Calculated properties

[r²SCAN] GaCr₃Se₅ in C2/m, #12: mean atomic volume = 22.2 Å3/atom
[r²SCAN] Ba₂CaMoO₆ in C2/m, #12: mean atomic volume = 14.8 Å3/atom [experimental value: Ba2CaMoO6 (Fm-3m): volume = 14.71 Å³/atom (diffraction)]